First-principles data

r2SCAN+rVV10 run on Cs2CeHo2S6 [C2/m] finished: formation enthalpy = -2.1 eV per atom
r2SCAN+rVV10 run on PuI2Br6 [C2/c] finished: formation enthalpy = -0.9 eV per atom
r2SCAN+rVV10 run on FeNbTe4 [Pmn21] finished: formation enthalpy = -0.3 eV per atom
r²SCAN run on Sr2Nb2O5N [P4/mmm] finished: formation enthalpy = -2.8 eV per atom
r²SCAN run on Cs3Ba2CeO6 [C2/m] finished: formation enthalpy = -2.3 eV per atom
r2SCAN+U run on RbPuO3 [Pm-3m] finished: formation enthalpy = -2.7 eV per atom
r2SCAN+rVV10 run on In(NH3)F3 [Aem2] finished: formation enthalpy = -1.7 eV per atom
r2SCAN+rVV10 run on CdSe [Pmmn] finished: formation enthalpy = -0.6 eV per atom; vs measured: CdSe (hexagonal, P63mc): formation enthalpy -0.705 eV/atom
r²SCAN run on Y3MnIn3Ge2 [P-62m] finished: formation enthalpy = -0.6 eV per atom
r²SCAN run on CsSiB3O7 [Pna21] finished: formation enthalpy = -2.7 eV per atom
r2SCAN+U run on Sr21Co14O43 [P-1] finished: formation enthalpy = -2.3 eV per atom
r²SCAN run on Tl4Ca3F10 [I4/mmm] finished: formation enthalpy = -3.1 eV per atom
r²SCAN run on BaPdAl3 [Cmcm] finished: formation enthalpy = -0.5 eV per atom
r²SCAN run on L21 Ni2HfAl finished: formation enthalpy = -0.6 eV per atom; vs measured: formation enthalpy -0.6032 eV/atom (high-temperature direct synthesis calorimetry)
r²SCAN run on RaMg3Pb2 [C2/m] finished: formation enthalpy = -0.4 eV per atom
r²SCAN run on CaAg5In [I-4m2] finished: formation enthalpy = -0.2 eV per atom